Simulation summary

r2SCAN with independent particles and HSE06's gap run on Pb2HfTiO6 in P21/c, gap: HSE06, wavelength: 532, thickness: 500 finished: variation of the optical absorption onset with polarisation = 0.11 eV, α at λ = 532 nm = 0.00 per μm, theoretical maximum solar cell efficiency for a film 500 nm thick = 0.1 %, independent-particle electronic dielectric constant = 5.81, reciprocal dispersive power = 20.5
r2SCAN with independent particles and HSE06's gap run on W15Te6Se14S10 in P-6 finished: variation of the optical absorption onset with polarisation = 1.10 eV, independent-particle electronic dielectric constant = 12.92, theoretical maximum solar cell efficiency for a film 500 nm thick = 22.0 %, α at λ = 589 nm = 3.76 per μm
r2SCAN with independent particles and HSEsol's gap run on RhSiTe in P21/c, No. 14, gap: own, wavelength: 2000, thickness: 500 finished: variation of the optical absorption onset with polarisation = 0.06 eV, α at λ = 2000 nm = 0.00 per μm, theoretical maximum solar cell efficiency for a film 500 nm thick = 23.5 %, independent-particle electronic dielectric constant = 17.75
r2SCAN+U with independent particles and r2SCAN+U's gap run on MnTcO3 in Pnma finished: variation of the optical absorption onset with polarisation = 0.24 eV, independent-particle electronic dielectric constant = 8.29, α at λ = 589 nm = 24.83 per μm, theoretical maximum solar cell efficiency for a film 50 nm thick = 11.4 %
r2SCAN+U with independent particles and r2SCAN+U's gap run on titanium(III) oxide in Pbca, No. 61 finished: variation of the optical absorption onset with polarisation = 0.05 eV, independent-particle electronic dielectric constant = 6.84, α at λ = 589 nm = 22.17 per μm, theoretical maximum solar cell efficiency for a film 30 nm thick = 16.4 % [measured: Ti2O3 (R-3c): electronic permittivity = 27.7 (along c, IR reflectance oscillator fit)]
r2SCAN with independent particles and HSE06's gap run on AgUS3 in R-3, No. 148 finished: variation of the optical absorption onset with polarisation = 0.00 eV, independent-particle electronic dielectric constant = 8.15, theoretical maximum solar cell efficiency for a film 30 nm thick = 12.5 %, α at λ = 589 nm = 3.24 per μm
r2SCAN+U with independent particles and r2SCAN+U's gap run on V2WO6 in P42/mnm finished: variation of the optical absorption onset with polarisation = 0.38 eV, independent-particle electronic dielectric constant = 7.78, α at λ = 589 nm = 15.25 per μm, theoretical maximum solar cell efficiency for a film 30 nm thick = 12.0 %
r2SCAN+U with independent particles and HSE06's gap run on MnFe2TiO6 in R3, gap: HSE06, wavelength: 589, thickness: 30 finished: variation of the optical absorption onset with polarisation = 0.00 eV, α at λ = 589 nm = 0.00 per μm, theoretical maximum solar cell efficiency for a film 30 nm thick = 12.1 %, independent-particle electronic dielectric constant = 6.12
r2SCAN with independent particles and HSE06's gap run on HfTiSn2O6 in R3m, No. 160, gap: HSE06, wavelength: 589, thickness: 500 finished: variation of the optical absorption onset with polarisation = 0.01 eV, α at λ = 589 nm = 0.00 per μm, theoretical maximum solar cell efficiency for a film 500 nm thick = 2.4 %, independent-particle electronic dielectric constant = 5.64, reciprocal dispersive power = 15.0
r2SCAN+rVV10 with independent particles and HSE06's gap run on gamma-indium monoselenide finished: variation of the optical absorption onset with polarisation = 1.20 eV, independent-particle electronic dielectric constant = 7.59, theoretical maximum solar cell efficiency for a film 500 nm thick = 27.6 %, α at λ = 589 nm = 2.60 per μm [measured: electronic permittivity = 7 (layered, along c, reflectivity)]
r2SCAN with independent particles and HSE06's gap run on CuNb2HS4 in Pmma, No. 51, gap: HSE06, wavelength: 589, thickness: 30 finished: variation of the optical absorption onset with polarisation = 0.27 eV, α at λ = 589 nm = 11.33 per μm, theoretical maximum solar cell efficiency for a film 30 nm thick = 10.9 %, independent-particle electronic dielectric constant = 9.49
r2SCAN with independent particles and r2SCANh's gap run on NaAu3Ga4S8 in Pbam, No. 55, gap: own, wavelength: 589, thickness: 500 finished: variation of the optical absorption onset with polarisation = 0.94 eV, α at λ = 589 nm = 0.00 per μm, theoretical maximum solar cell efficiency for a film 500 nm thick = 7.4 %, independent-particle electronic dielectric constant = 5.78
r2SCAN with independent particles and HSE06's gap run on foordite (tin niobate) finished: variation of the optical absorption onset with polarisation = 0.22 eV, independent-particle electronic dielectric constant = 6.00, theoretical maximum solar cell efficiency for a film 500 nm thick = 9.6 %, α at λ = 589 nm = 0.00 per μm
r2SCAN+U with independent particles and r2SCAN+U's gap run on alpha-tin tungstate finished: variation of the optical absorption onset with polarisation = 0.41 eV, independent-particle electronic dielectric constant = 6.70, α at λ = 589 nm = 0.75 per μm, theoretical maximum solar cell efficiency for a film 30 nm thick = 7.8 %
r2SCAN+rVV10 with independent particles and HSE06's gap run on indium monosulfide in R3m, No. 160 finished: variation of the optical absorption onset with polarisation = 1.39 eV, independent-particle electronic dielectric constant = 6.59, theoretical maximum solar cell efficiency for a film 500 nm thick = 24.9 %, α at λ = 589 nm = 2.14 per μm
r2SCAN+U with independent particles and r2SCAN+U's gap run on Ta2V4O9 in P-3c1, No. 165 finished: variation of the optical absorption onset with polarisation = 0.05 eV, independent-particle electronic dielectric constant = 6.57, α at λ = 589 nm = 22.18 per μm, theoretical maximum solar cell efficiency for a film 50 nm thick = 21.3 %
r2SCAN with independent particles and HSE06's gap run on Li2ZnIn4Se4S2 in P-3m1, No. 164 finished: variation of the optical absorption onset with polarisation = 0.91 eV, independent-particle electronic dielectric constant = 6.62, theoretical maximum solar cell efficiency for a film 500 nm thick = 24.9 %, α at λ = 589 nm = 1.56 per μm
r2SCAN+U with independent particles and r2SCAN+U's gap run on chromium vanadate in Cc, No. 9 finished: variation of the optical absorption onset with polarisation = 0.09 eV, independent-particle electronic dielectric constant = 9.11, α at λ = 589 nm = 23.35 per μm, theoretical maximum solar cell efficiency for a film 50 nm thick = 16.3 %
r2SCAN with independent particles and HSE06's gap run on K3LiCuSiAs3 in P-6, No. 174 finished: variation of the optical absorption onset with polarisation = 0.90 eV, independent-particle electronic dielectric constant = 7.52, theoretical maximum solar cell efficiency for a film 500 nm thick = 11.8 %, α at λ = 589 nm = 17.66 per μm
r2SCAN with independent particles and HSE06's gap run on tungsten diselenide in P-6m2, No. 187 finished: variation of the optical absorption onset with polarisation = 0.48 eV, independent-particle electronic dielectric constant = 11.01, theoretical maximum solar cell efficiency for a film 500 nm thick = 12.6 %, α at λ = 589 nm = 0.00 per μm
r2SCAN with independent particles and HSE06's gap run on ZnAl2Te4 in I-4, gap: HSE06, wavelength: 193, thickness: 500 finished: variation of the optical absorption onset with polarisation = 0.02 eV, α at λ = 193 nm = 158.58 per μm, theoretical maximum solar cell efficiency for a film 500 nm thick = 10.3 %, independent-particle electronic dielectric constant = 7.19
r2SCAN with independent particles and HSE06's gap run on GdCr2SbO6 in Pc, No. 7, gap: HSE06, wavelength: 589, thickness: 500 finished: variation of the optical absorption onset with polarisation = 0.07 eV, α at λ = 589 nm = 0.00 per μm, theoretical maximum solar cell efficiency for a film 500 nm thick = 0.7 %, independent-particle electronic dielectric constant = 5.44, reciprocal dispersive power = 21.2
r2SCAN with independent particles and HSE06's gap run on YTa2O5N in Pc, No. 7, gap: HSE06, wavelength: 589, thickness: 500 finished: variation of the optical absorption onset with polarisation = 0.11 eV, α at λ = 589 nm = 0.00 per μm, theoretical maximum solar cell efficiency for a film 500 nm thick = 0.0 %, independent-particle electronic dielectric constant = 5.06, reciprocal dispersive power = 25.3
r2SCAN with independent particles and HSE06's gap run on LaDyTi2O5S2 in I4mm, gap: HSE06, wavelength: 589, thickness: 500 finished: variation of the optical absorption onset with polarisation = 0.03 eV, α at λ = 589 nm = 0.16 per μm, theoretical maximum solar cell efficiency for a film 500 nm thick = 7.4 %, independent-particle electronic dielectric constant = 5.71
r2SCAN+rVV10 with independent particles and HSE06's gap run on PtSnSe in Pca21, No. 29, gap: HSE06, wavelength: 589, thickness: 500 finished: variation of the optical absorption onset with polarisation = 0.24 eV, α at λ = 589 nm = 30.95 per μm, theoretical maximum solar cell efficiency for a film 500 nm thick = 15.4 %, independent-particle electronic dielectric constant = 18.81
r2SCAN with independent particles and HSE06's gap run on boron phosphide in P63/mmc, No. 194 finished: variation of the optical absorption onset with polarisation = 0.00 eV, independent-particle electronic dielectric constant = 11.19, theoretical maximum solar cell efficiency for a film 500 nm thick = 28.8 %, α at λ = 589 nm = 27.36 per μm [measured: BP (F-43m): electronic permittivity = 7.8 (300 K)]
r2SCAN with independent particles and HSE06's gap run on beta-gallium selenide finished: variation of the optical absorption onset with polarisation = 1.36 eV, independent-particle electronic dielectric constant = 7.31, theoretical maximum solar cell efficiency for a film 500 nm thick = 17.8 %, α at λ = 589 nm = 1.08 per μm [measured: electronic permittivity = 7.44 (hexagonal, in the basal plane)]
r2SCAN with independent particles and HSEsol's gap run on pyrite-type magnesium ditelluride in Pa-3, No. 205, gap: own, wavelength: 1550, thickness: 500 finished: variation of the optical absorption onset with polarisation = 0.00 eV, α at λ = 1550 nm = 0.00 per μm, theoretical maximum solar cell efficiency for a film 500 nm thick = 11.8 %, independent-particle electronic dielectric constant = 8.61
r2SCAN with independent particles and HSE06's gap run on GaAlN2 in Pmc21, gap: HSE06, wavelength: 589, thickness: 500 finished: variation of the optical absorption onset with polarisation = 0.06 eV, α at λ = 589 nm = 0.00 per μm, theoretical maximum solar cell efficiency for a film 500 nm thick = 0.0 %, independent-particle electronic dielectric constant = 4.43, reciprocal dispersive power = 35.2 [measured: Al0.5Ga0.5N (alloy, P63mc): electronic permittivity = 4.4 (film, in the basal plane, infrared ellipsometry)]
r2SCAN with independent particles and r2SCANh's gap run on Ba3Nb5O14N in Pc, No. 7, gap: own, wavelength: 589, thickness: 500 finished: variation of the optical absorption onset with polarisation = 0.85 eV, α at λ = 589 nm = 0.00 per μm, theoretical maximum solar cell efficiency for a film 500 nm thick = 7.4 %, independent-particle electronic dielectric constant = 4.99
r2SCAN+rVV10 with independent particles and G0W0's gap run on lead zirconate in R3c, No. 161, gap: G0W0, wavelength: 589, thickness: 500 finished: variation of the optical absorption onset with polarisation = 0.00 eV, α at λ = 589 nm = 0.00 per μm, theoretical maximum solar cell efficiency for a film 500 nm thick = 0.0 %, independent-particle electronic dielectric constant = 5.18, reciprocal dispersive power = 26.5 [measured: PbZrO3 (Pbam): electronic permittivity = 4.8]
r2SCAN with independent particles and G0W0's gap run on Mg2BeP2 in P3m1, No. 156 finished: variation of the optical absorption onset with polarisation = 0.04 eV, independent-particle electronic dielectric constant = 7.67, theoretical maximum solar cell efficiency for a film 500 nm thick = 1.8 %, α at λ = 589 nm = 0.00 per μm